Simulation summary

We ran PET-OMat-S (machine-learned potential) on tetragonal MgZn8 (I4/mmm) and found that its elastic constant C44 is 6.09 GPa and its νH is 0.437. We ran DD-RSH-CAM on orthorhombic Mg2InSbN4 (Pmn21) and found that its calculated VBM–CBM gap is 2.69 eV. When orthorhombic SrSnO3 (Cmcm) ([100] axis strained uniaxially by +1.6%) is calculated with DFT (PBEsol), the frequency of the lowest Γ-point optical mode (negative values denote imaginary frequencies) is 86.84 1/cm, the mean electronic dielectric constant ε∞ is 4.428 and the polarization-averaged long-wavelength refractive index is 2.104. When CsRbCd2As2 (P4mm) is calculated with PET-MAD-S 1.6 (machine-learned potential), the bulk modulus B is 21 GPa. When rhombohedral BaB2GeO6 (R-3) ([0001] axis strained uniaxially by +1.5%) is calculated with DFT (r2SCAN), the average transverse strain is -0.351 %. When trigonal CaSn2 (P-3m1) ([11-20] axis strained uniaxially by +1.5%) is calculated with DFT (r2SCAN), the average transverse strain is -0.568 %. Experiment gives unstrained LiO (P63/mmc) a density of 2.31 g/cm³. We ran hybrid DFT (HSE06) on LiO (P42/mnm) (-2% biaxial strain in the (001) plane) and found that its lattice constant a is 4.676 Å, its unit-cell parameter c is 3.463 Å, its density is 2.012 g cm⁻³, its mean distance to the closest neighbouring atom is 1.699 Å, its shortest O–neighbor distance in the first coordination shell is 1.490 Å and its largest O–ligand distance in the first coordination shell is 1.490 Å. We ran hybrid DFT (HSE06) on orthorhombic Fr2BiP2 (Fmmm) and found that its calculated VBM–CBM gap is 0.66 eV. We ran DFT-LDA on rhombohedral Ag6P2O6SeS (R3) and found that its enthalpy of formation is -0.38 eV per atom. When Y2Se2Te (Immm) is calculated with PET-OMAD-S (machine-learned potential), the Hill-averaged shear modulus GH is 23.38 GPa, the E_VRH is 58.88 GPa, the νH is 0.259, the longitudinal wave speed cL in a polycrystal is 3.788 km s⁻¹, the S-wave velocity of the polycrystalline material is 2.160 km s⁻¹ and the Debye temperature from elastic wave velocities is 228.2 K. When triclinic Ba2Te2SeS (P1) is calculated with hybrid DFT (HSE06), the frequency of the lowest Γ-point optical mode (negative values denote imaginary frequencies) is 33.04 1/cm. We ran DFT (r2SCAN) on orthorhombic Hg4CdSe2Te3 (Imm2) and found that its calculated VBM–CBM gap is 0.00 eV. We ran DFT (r2SCAN) on rhombohedral CaCuF6 (R-3) (ε_biax = +1.6% in the (0001) plane, all other strains zero) and found that its spin polarisation in the vicinity of the Fermi level is 100 %, its largest atomic spin magnetic moment is 0.656 μB, its energy relative to the unstrained structure is 1.126 meV atom⁻¹ and its average in-plane normal stress (+ tensile, − compressive) is 0.677 GPa. We ran hybrid DFT (HSE06) on SrNiAgGa (R3m) (on the lattice of SrNiCuGa) (remark: without LO-TO splitting) and found that its top zone-centre optical mode is 227 1/cm. We ran MACE-MPA-0 (machine-learned potential) on cubic LiScIrSb (F-43m) (remark: without LO-TO splitting) and found that its top zone-centre optical mode is 330 1/cm. When monoclinic Rb2YSbTe4 (P2/m) is calculated with DFT (PBEsol) (remark: without LO-TO splitting), the top zone-centre optical mode is 170 1/cm. When monoclinic GaAlB2N4 (Cm) is calculated with TM, the electron band mass is 0.74 mₑ. We ran DFT (r2SCAN) on monoclinic Ba2N2H (C2/c) (biaxial ε∥ = +2%, (001) plane) (remark: without LO-TO splitting) and found that its top zone-centre optical mode is 1303 1/cm. We ran DFT (PBEsol) on monoclinic K3In2GaO6 (C2/m) and found that its frequency of the lowest Γ-point optical mode (negative values denote imaginary frequencies) is 110.8 1/cm. When tetragonal ScZrO (P4/nmm) is calculated with DFT (r2SCAN), the ρ(300 K) is 76.4 μΩ-cm. When tetragonal Pb5SSe3Te (I4mm) is calculated with hybrid DFT (HSE06), the calculated VBM–CBM gap is 0.82 eV. We ran DFT-LDA on orthorhombic ZnSb2 (Pna21) and found that its average volume per atom is 29.8 Å3/atom. We ran MACE-MPA-0 (machine-learned potential) on Sr2TiAlO6 (Fm-3m) and found that its average volume per atom is 11.8 Å3/atom. When cubic Ra2LuBiO6 (Fm-3m) is calculated with DFT (r2SCAN) (remark: doubtful), the reciprocal of the direction-averaged inverse hole effective mass is 1.070 mₑ. We ran DFT (r2SCAN) on tetragonal CsMg4PAs2 (P4/mmm) (external pressure of 1.5 GPa) and found that its relative change in volume ΔV/V0 is -4.472 %. In experiments on GaAs0.6P0.4 (alloy, F-43m) at ambient pressure, the band gap is 1.91 eV (300 K). When monoclinic Ga5P2As3 (Cm) (external pressure of 6 GPa) is calculated with DFT (r2SCAN), the calculated VBM–CBM gap is 1.56 eV. When orthorhombic ScAl2N3 (Imm2) is calculated with DFT (PBEsol), the bulk modulus B is 179 GPa. We ran hybrid DFT (HSE06) on orthorhombic V4NiPd (Cmmm) (biaxial ε∥ = +3%, (001) plane) and found that its frequency of the lowest Γ-point optical mode (negative values denote imaginary frequencies) is 59.06 1/cm. When orthorhombic AlB2N3 (Imm2) (external pressure of 20 GPa) is calculated with hybrid DFT (HSE06), the calculated VBM–CBM gap is 4.48 eV. We ran PBEsol+SOC on monoclinic VTiTaC3 (C2) and found that its calculated VBM–CBM gap is 0.00 eV. We ran HSE12s on Pb7S2Se3Te2 (R3m) and found that its average volume per atom is 39.4 Å3/atom. In experiments on CaTe (Fm-3m) at ambient pressure, the volume is 31.93 Å³/atom (diffraction). We ran DFT (r2SCAN) on CaTe (P63/mmc) (at 1.5 GPa, started as NiAs type) and found that its average volume per atom is 31.7 Å3/atom.